| Formula | Symmetry | Method | Result | experimental value |
|---|---|---|---|---|
| AlB2-type NbB2 | P6/mmm | AM05 | lattice constant a 3.096 Å; lattice constant c 3.274 Å | a = 3.089, c = 3.303 Å (ε, hexagonal) |
| Bi3(TeO6)(BO3) | P63 | rev-vdW-DF2 | lattice constant a 8.862 Å; lattice constant c 5.807 Å | a = 8.751, c = 5.898 Å (293 K, diffraction) |
| delta-molybdenum mononitride | P6_3mc | DFT (r2SCAN) | bulk modulus 358 GPa | bulk modulus 335 GPa (hexagonal delta, powder, synchrotron XRD in diamond-anvil cell) |
| thiospinel CuV2S4 | - | DFT (r2SCAN) | energy of formation -1.00 eV per atom | - |
| TlCuSe2 | I-42d | vdW-DF2 | volume 29.7 Å³ per atom | volume 24.81 Å³/atom (diffraction) |
| corundum (aluminium oxide) | - | revPBE+D3 | bulk modulus 238 GPa | bulk modulus 250 GPa (corundum) |
| wurtzite-stannite copper zinc silicon sulfide | - | HSEsol | volume 17.7 Å³ per atom | volume 18.26 Å³/atom (296 K, diffraction) |
| mercuric telluride | F-43m | revPBE+D3 | volume 34.6 Å³ per atom | volume 33.50 Å³/atom (diffraction) |